Calculated properties

Co5Ge2Si3 in C2/m / r²SCAN / D(E) averaged from about 0.2 eV below to about 0.2 eV above E_F: 0.335 states/eV per atom / electron spin polarization in an energy window around E_F: -3.66 % / maximum local spin moment: 0.926 μB
In3P2As in P3m1 / LDA / a-axis length: 4.171 Å / c: 10.22 Å / ρ_calc: 5.189 g cm⁻³ / average nearest-neighbor distance: 2.539 Å
AlInN3Sc in P3m1 / r²SCAN / a-axis length: 3.125 Å / c: 30.53 Å / ρ_calc: 5.887 g cm⁻³ / average nearest-neighbor distance: 2.180 Å / minimum first-shell distance around Sc: 2.207 Å / longest Sc–neighbour distance in the first coordination sphere: 2.231 Å
TaCr2 in Fd-3m / GGA-PBEsol / cell volume per atom: 13.5 Å^3/atom [experiment: TaCr2 (P63/mmc): volume = 14.11 Å³/atom (diffraction)]
cubic strontium titanium trioxide, -1% uniaxial strain along [001] / AM05 / lowest q = 0 optical phonon frequency ν_opt (minus sign if imaginary): -106.1 cm-1
titanium orthosilicate in Cmmm, +2.4% uniaxial strain along [100] / MACE-MPA-0 (machine-learned potential) / cell volume per atom: 9.4 Å^3/atom
cubic caesium lead chloride, -0.8% biaxial strain in the (001) plane / WC / computed direct gap E_g,dir: 1.875 eV
CsPtCoF6 in Imma / r²SCAN / magnetization M: 0.30 μ_B/atom
As2In3P in C2, C2 order with 56% unlike pairs / r²SCAN / energy relative to the C2 ordering with 50% unlike pairs: 0.923 meV/atom
CrF12IrK6 in R-3m / GGA-PBE / magnetization M: 0.15 μ_B/atom
In5Sn in R32 / GGA-PBEsol / cell volume per atom: 25.8 Å^3/atom
Al2C3Zr5 in R-3m / PET-MAD-S 1.6 (machine-learned potential) / lowest q = 0 optical phonon frequency ν_opt (minus sign if imaginary): 59.72 cm-1
NbSi8Ti3 in Pmm2 / r²SCAN / computed band-gap energy: 0.00 eV
Ge4SSe3 in Pm / rev-vdW-DF2 / computed direct gap E_g,dir: 0.977 eV
SnGe5N8 in F-43m, +1.6% uniaxial strain along [001], other dimensions held / HSE06@PBE / computed band-gap energy: 2.27 eV
NiAs-type MoN in P63/mmc / GGA-PBE / D(E) averaged from about 0.2 eV below to about 0.2 eV above E_F: 0.467 states/eV per atom / mean Fermi speed: 6.952 10⁵ m/s
Co4HfZrSi4 in C2/m, -0.75% biaxial strain in the (100) plane / GGA-PBE / a-axis length: 10.37 Å / b: 3.708 Å / c: 7.413 Å / ρ_calc: 7.705 g cm⁻³ / average nearest-neighbor distance: 2.359 Å / minimum first-shell distance around Zr: 2.871 Å
elemental silicon / r²SCAN / cell volume per atom: 20.2 Å^3/atom [experiment: volume = 20.02 Å³/atom (300 K, diffraction)]
CoFe4 in I4/mmm / GGA-PBEsol (remark: doubtful) / D(E) averaged from about 0.2 eV below to about 0.2 eV above E_F: 0.716 states/eV per atom
GeMn4S8 in F-43m / PET-OMat-S (machine-learned potential) / C44: 40.42 GPa / Poisson's ratio (Hill): 0.344 / v_L (polycrystal): 6.049 km/s / polycrystalline transverse sound velocity: 2.952 km/s / Debye temperature derived from elastic moduli: 388.7 K
moly disulfide, two-dimensional (2D) nanosheet / HSE / CBM depth below vacuum: 4.06 eV
AgNaS in Pnma, at 8 GPa / PW91 / computed direct gap E_g,dir: 0.251 eV
CoFe6Pt in P4/mmm, +1% biaxial strain in the (001) plane, other dimensions held / GGA-PBEsol / D(E) averaged from about 0.2 eV below to about 0.2 eV above E_F: 0.623 states/eV per atom / electron spin polarization in an energy window around E_F: -41.45 % / maximum local spin moment: 2.718 μB / mean in-plane normal stress in the tension-positive convention: 4.252 GPa
AlN2Sc in P4/mmm / PW91 / computed band-gap energy: 0.71 eV
HfO3TeZr, two-dimensional (2D) nanosheet, +2% uniaxial strain along a shortest lattice vector / GGA-PBEsol (remark: doubtful) / CBM depth below vacuum: 4.23 eV
cobalt monosilicide in Pmmn / r²SCAN (remark: doubtful: it includes the strain energy of another functional's geometry) / heat of formation: -0.29 eV per atom [experiment: CoSi (FeSi type, P213): formation enthalpy = -24 kcal/mol]
AlAuCoRu in Pmmm, at 9 GPa / GGA-PBE / computed band-gap energy: 0.00 eV
InO7VY2 in Cm / GGA-PBEsol (remark: doubtful) / hole conductivity effective mass (directional harmonic mean): 3.594 mₑ
Au2Br3I3K2 in Fmm2 / GGA-PBE / hole conductivity effective mass (directional harmonic mean): 0.178 mₑ
double perovskite La2LiO6Ta, -1% biaxial strain in the (001) plane / GGA-PBEsol / a-axis length: 5.529 Å / b: 5.701 Å / c: 9.677 Å / ρ_calc: 7.416 g cm⁻³ / average nearest-neighbor distance: 2.075 Å / minimum first-shell distance around O: 1.981 Å [experiment: La2LiO6Ta (P21/c): a = 5.621, b = 5.776 Å (powder X-ray diffraction, on the paper's own axes)]
Br12Cs4Pb3Sn in Im-3m / LDA / computed band-gap energy: 1.15 eV
GaNbO6Pb2 in P4/mmm / MACE-MPA-0 (machine-learned potential) / polycrystalline shear modulus in the Voigt-Reuss-Hill approximation: 73.43 GPa / Young's modulus E in the Hill approximation: 191.1 GPa / C11: 280.0 GPa / C12: 104.0 GPa / C13: 110.6 GPa / C33: 235.8 GPa